1. MnZnSe2 (P3m1), -2.4% biaxial strain in the (11-20) plane: DFT-PBEsol V/N 23.0 A^3/atom
2. ScNbO4 (I41/a), at 5 GPa: DFT (r2SCAN) unit cell dimension a 4.967 Å, c 10.36 Å, calculated density 5.244 g/cc, average distance from each atom to its closest neighbor 1.927 Å, mean distance between the scandium site and the 8 closest atoms 2.207 Å
3. K2TaSbO6 (R-3), on the lattice of Ag2TaSbO6: DFT-PBE average distance from each atom to its closest neighbor 2.135 Å, mean distance between the potassium site and the 3 closest atoms 2.778 Å
4. low cristobalite (silica), at 5 GPa: PET-MAD-S 1.6 (machine-learned potential) V/N 11.7 A^3/atom; vs experiment: SiO2 (P41212) at ambient pressure: volume = 14.27 Å³/atom (diffraction)
5. rutile-type ruthenium dioxide: SevenNet-0 (machine-learned potential) V/N 10.8 A^3/atom; vs experiment: volume = 10.45 Å³/atom (diffraction)
6. PdNi (P-6m2): DFT (LDA) D(E) averaged from about 0.2 eV below to about 0.2 eV above E_F 2.055 states/eV per atom, mean magnitude of the group velocity on the Fermi surface 1.932 10⁵ m/s, degree of spin polarisation around E_F -80.92 %, maximum atom-resolved spin moment 0.821 μB
7. face-centered cubic ruthenium: DFT-PBE bulk modulus K 311 GPa; vs experiment: Ru (P63/mmc): bulk modulus = 320.8 GPa (298 K, isothermal)
8. bismuth antimonide (BiSb) (R3m), +3% uniaxial strain along [0001]: DFT (LDA) average transverse strain -0.742 %